First-principles data

Formula  Symmetry  Case  experiment  Method  Remark  ω_max(Γ) [cm-1]
Sn2Hf3SSe9  P3m1  -  -  rVV10  without LO-TO splitting  279
AlGa4P2As3  R3m  (0001)-plane biaxial strain: +1.5%  -  HSE06  without LO-TO splitting  407
TiRh5  Cmmm  -2% uniaxial strain along [001]  -  PET-MAD-S 1.6 (machine-learned potential)  without LO-TO splitting  243
ZrMnCoGe  F-43m  -1.5% biaxial strain in the (001) plane  -  r2SCAN  without LO-TO splitting  272
WBi6O12  R-3  -  -  SevenNet-0 (machine-learned potential)  without LO-TO splitting  737
GaLiS2  I-42d  in the unit cell of LiInS2  -  PBEsol  without LO-TO splitting  312
CrGeS2  R-3m  -  -  MACE-MPA-0 (machine-learned potential)  not the ground state; without LO-TO splitting  350
PbTe  P6_3/mmc  -  PbTe (rock salt, Fm-3m): highest zone-centre phonon = 18 cm⁻¹ (5 K, optical spectroscopy)  r2SCAN  without LO-TO splitting  101
WC-type MoP  -  +2.4% strain along [1-100], no Poisson relaxation  unstrained MoP (P-6m2): highest zone-centre phonon = 409 cm⁻¹ (single crystal, Raman at room temperature)  PET-MAD-S 1.6 (machine-learned potential)  without LO-TO splitting  364
alpha-GeTe  R3m  shear strain of +0.75% between the [0001] and [1-100] directions  unstrained GeTe (R3m): highest zone-centre phonon = 123 cm⁻¹ (Raman)  HISS+SOC  doubtful: the differences between the cells may be largely numerical noise or rounding; without LO-TO splitting  173
Al2NiHf6  P-62m  -  -  PBEsol  without LO-TO splitting  321
AlTaMg2B8  P6/mmm  -  -  HSE06  without LO-TO splitting  962